Calculated properties

Compound	Space group	System	Method	Remark	Result	observed
cubic perovskite TaSrO3	Pm-3m, no. 221	biaxial ε_∥ = +4.5%, (110) plane	PET-MAD-S 1.6 (machine-learned potential)	-	cell volume per atom 14 Å^3/atom	-
Li2Na2KRb3Te4	Fmm2, no. 42	-	r2SCAN meta-GGA	doubtful	harmonic average of the effective mass of holes over crystal directions 1.010 m_0	-
PbBi2FeO6	R3, no. 146	R3 ordered phase, 42% dissimilar pairs	DFT (PBEsol)	doubtful: the cells may be in different spin or electronic states, so their differences needn't come from the stated change	E − E(R3 order, 100% unlike pairs) -47.02 meV/atom	-
Li5HF4	R-3m, no. 166	biaxial ε_∥ = +1.5%, (0001) plane	HSE06 hybrid DFT	-	computed bandgap energy 6.5 eV	-
ScCs2I5	P4/mmm, no. 123	-	DFT (PBEsol)	-	isotropic shear modulus μ (Hill approximation) 4.30 GPa; E_VRH 11.22 GPa; second-order elastic constant C11 18.53 GPa; second-order elastic constant C12 1.73 GPa; second-order elastic constant C13 4.19 GPa	-
CoCuAl2	P4/mmm	-	optB86b-vdW+SOC	-	magnetization M 0.1 μ_B/atom	-
CoZrLiSi	F-43m, no. 216	-	HSEsol	-	conduction-band effective mass 1.25 m_0	-
strontium diiodide	P63/mmc, no. 194	-	r2SCAN meta-GGA	-	cell volume per atom 39 Å^3/atom	SrI2 (Pbca): volume = 41.45 Å³/atom (diffraction)